In the lab, undoped AgAlO2 (3-layer polytype, R-3m) shows a band gap of 3.2 eV (powder, diffuse reflectance). At the r²SCAN level, substitutional arsenic on the aluminum site in delafossite silver aluminum oxide (#166) (substituted fraction x = 1/16) shows a calculated largest gap near E<sub>F</sub> of 1.183 eV and a calculated electronic gap between occupied and empty levels of 1.183 eV.

According to HSE, the (10-10) surface of Nb2CoNi3 (P63/mmc) (12.3 Å film) has a density of electronic states g(E) within roughly 0.2 eV on either side of the Fermi level of 0.433 states/eV per atom, a DOS spin polarization near E<sub>F</sub> of -7.40 % and a maximum atom-resolved spin moment of 2.040 Bohr magnetons.

At the SOGGA level, CoIrF6 (R-3) shows a density of electronic states g(E) within roughly 0.4 eV on either side of the Fermi level of 0.796 states/eV per atom, a DOS spin polarization near E<sub>F</sub> of -56.69 % and a maximum atom-resolved spin moment of 2.774 Bohr magnetons.

At the HSE level, GaNbZr (#139) shows a density of electronic states g(E) within roughly 0.4 eV on either side of the Fermi level of 0.642 states/eV per atom.

According to GGA-PBEsol, the (0 0 1) facet of Ru<sub>6</sub>TaHf<sub>5</sub> (#71) (13.6 Å slab) (remark: doubtful) has a density of electronic states g(E) within roughly 0.2 eV on either side of the Fermi level of 0.539 states/eV per atom.

According to N12, Mg3Sc2SiO8 (Cm) has a calculated largest gap near E<sub>F</sub> of 4.142 eV and a calculated electronic gap between occupied and empty levels of 4.142 eV.

At the r²SCAN level, Sn substituting for Al (site 3 of 3) in Ca2Ag4Al5 (Fmmm) (1 in 15) shows a density of electronic states g(E) within roughly 0.4 eV on either side of the Fermi level of 0.300 states/eV per atom.

Measurements on Ni2Si (Pnma) find a work function of 4.9 eV. According to HSE, the (0 1 0) facet of dinickel silicide (#59) (3.8 Å slab) has a vacuum work function of 5.0 eV.

At the HSE level, the (10-10) facet of NiMoAs (#189) (10.3 Å slab) (remark: doubtful: it includes the strain energy of another functional's geometry) shows a surface energy σ of 1.9 J/m^2.

According to PET-OMat-S (machine-learned potential), Ag<sub>2</sub>GeS<sub>2</sub>Se (#36) has a G<sub>VRH</sub> of 15.03 GPa, a modulus of elasticity (Hill average) of 40.90 GPa, a Poisson's ratio (Hill) of 0.360, a longitudinal sound velocity v<sub>l</sub> (polycrystalline) of 3.733 km/s, a polycrystalline shear wave velocity of 1.744 km/s and a Debye temperature Θ<sub>D</sub> from the average sound velocity of 202.2 K.

According to PBEsol+SOC, substitutional chromium on the sulfur site in gallium(II) sulfide (#166) (Cr doping level: 12.5%) has a cell spin magnetic moment of 3.999 Bohr magnetons, a maximum atom-resolved spin moment of 3.625 Bohr magnetons and a maximum magnitude of the site-projected orbital moment of 0.020 Bohr magnetons.

At the HSE level, Sn<sub>2</sub>CdAg<sub>2</sub>Au<sub>4</sub> (#8) shows a formation energy of -0.1 eV per atom.

At the SOGGA level, substitutional zinc on the indium site (site 3 of 3) in In<sub>6</sub>As<sub>5</sub>Sb (#115) (Zn doping level: 16.7%) shows a calculated electronic gap between occupied and empty levels of 0.000 eV.

As measured, bulk GaAs (zincblende, F-43m) has a band gap of 1.5 eV. According to HSE, the (1 0 0) facet of gallium(III) arsenide (#136) (10.4 Å slab) has a calculated minimum direct band gap of 1.694 eV.

At the r2SCANh level, substitutional tungsten on the copper site in chalcostibite copper antimony disulfide (substituted fraction x = 1/8) shows a cell spin magnetic moment of 1 Bohr magnetons and a maximum atom-resolved spin moment of 0.592 Bohr magnetons.

At the r²SCAN level, the (010) surface of VS (Pnma) (6.3 Å film) shows a density of electronic states g(E) within roughly 0.2 eV on either side of the Fermi level of 0.943 states/eV per atom.